Simulation summary

* B3N2As in I-4m2, No. 119, ε_biax = +0.8% in the (001) plane: hybrid DFT (HSE06) calculated lowest direct bandgap 1.950 eV
* delta′-LiAl3 in Pm-3m, on the lattice of ScAl3: DFT-PBE calculated energy gap 0.0 eV
* anti-CdI2-type tantalum hemicarbide, at 6 gigapascals: PET-OMAD-S (machine-learned potential) single-crystal elastic constant C44 100.5 GPa, isotropic Poisson ratio (VRH) 0.302, polycrystalline longitudinal elastic wave velocity vl 5.170 km s⁻¹, transverse elastic wave velocity in the polycrystal 2.753 km s⁻¹, Debye temperature derived from elastic moduli 387.0 K
* cobalt monogermanide in Pm-3m, No. 221: DFT (LDA) calculated energy gap 0.0 eV [observed: CoGe (P213): band gap = 0 eV (metallic, no gap)]
* LaRu3B2 in P6/mmm, No. 191: DFT-PBEsol N(E) within ~0.4 eV of EF 0.746 states/eV per atom, modulus of rigidity (Hill average) 104.3 GPa, E_Hill 271.8 GPa, single-crystal elastic constant C11 375.1 GPa, single-crystal elastic constant C12 175.3 GPa, single-crystal elastic constant C13 148.6 GPa
* shandite-type Ni3Sn2S2, ε_biax = -0.75% in the (0001) plane: DFT (r2SCAN) N(E) within ~0.2 eV of EF 0.443 states/eV per atom, strain energy per atom 0.789 meV per atom, mean in-plane stress σ∥ (positive = tensile) -1.035 GPa
* boron nitride in P-6m2, No. 187, ε_biax = -3% in the (0001) plane: optB88-vdW (remark: doubtful) hole eff. mass (directional harmonic avg.) 0.890 m0
* B2NP in Amm2, No. 38, -1.5% [100] uniaxial strain: DFT (LDA) calculated energy gap 0.0 eV
* Hf2Ge in I4/mcm, No. 140: DFT (r2SCAN) mean atomic volume 19 Å^3/atom
* body-centered cubic tantalum: DFT-PBEsol mass density 17.00 g/cc, average distance from each atom to its closest neighbor 2.843 Å, unit-cell edge length a 3.282 Å, average Ta-site bond length (8 nearest neighbors) 2.843 Å [observed: density = 16.69 g/cm³ (298 K), a = 3.306 Å (cubic, powder)]
* Cd2SSe in P-4m2, +2% uniaxial strain along [001]: rev-vdW-DF2 hole eff. mass (directional harmonic avg.) 0.173 m0, strain energy per atom 0.806 meV per atom, σ (uniaxial, tension positive) 0.492 GPa
* half-Heusler ScNiSb: hybrid DFT (HSE06) calculated energy gap 0.4 eV [observed: band gap = 0.38 eV (Arrhenius fit of resistivity)]
* Li2CuPb in F-43m, No. 216, lattice parameters set to Li2CuSn values: DFT (LDA) N(E) within ~0.2 eV of EF 0.233 states/eV per atom, mean Fermi speed 10.87 10⁵ m/s, modulus of rigidity (Hill average) 37.63 GPa, E_Hill 97.86 GPa, single-crystal elastic constant C11 105.0 GPa, single-crystal elastic constant C12 70.04 GPa
* CaGaSnH in P3m1, No. 156: DFT-PBEsol B0 47 GPa
* ordered Hg0.5Zn0.5Te in P-4m2, No. 115: Stillinger-Weber (force field) mean atomic volume 31 Å^3/atom
* L12 Ni3Ge, at 12 gigapascals: DFT (r2SCAN) calculated energy gap 0.0 eV